Computed values

[DFT (PBE)] tetrataenite (NiFe) (remark: without LO-TO splitting): highest optical phonon frequency at Γ = 286 cm-1
[PET-OMAD-S (machine-learned potential)] cubic WO3, ε_biax = -1.6% in the (111) plane: energy relative to the unstrained structure = 6.452 meV atom⁻¹, mean biaxial stress (tension positive) = -4.652 GPa
[SCAN] ScInGaN3 (P3m1, #156), ε_biax = -0.8% in the (10-10) plane: energy relative to the unstrained structure = 2.083 meV atom⁻¹, mean biaxial stress (tension positive) = -3.228 GPa
[TPSS] Li2TaNbSe6 (R3, #146): calculated bandgap energy = 0.42 eV
[WC] GeBi2Se2Te2 (Imm2, #44): atomic volume = 30.8 Å³/atom
[DFT (PBE)] Co2PtNi9 (P4/mmm, #123): DOS within ~0.4 eV of EF = 1.440 states/eV per atom, spin polarisation in the vicinity of the Fermi level = -66.41 %, maximum local spin moment = 1.807 μB
[DFT (r2SCAN)] Cd4SeSTe2 (P4/mmm): formation energy per atom = -0.48 eV/atom
[DFT (PBEsol)] HfZr2TiS8 (Pmm2): net magnetization = 0.02 μB per atom
[DFT (r2SCAN)] KH2PO3S (Cm, #8) (remark: doubtful: it includes the strain energy of another functional's geometry): formation energy per atom = -1.60 eV/atom
[DFT (PBEsol)] SnZr2GeO8 (P-4m2): formation energy per atom = -2.49 eV/atom
[DFT (PBE)] Rb2Sn2O3 (R-3m, #166), ε_biax = +1% in the (0001) plane: calculated direct band gap = 1.261 eV
[GW (G₀W₀@PBE)] In3GaP4 (Pmm2, #25): calculated bandgap energy = 1.39 eV; vs measured: In0.75Ga0.25P (P63mc): band gap 1.6 eV (nanostructure, 10 K, photoluminescence assigned to band-to-band emission)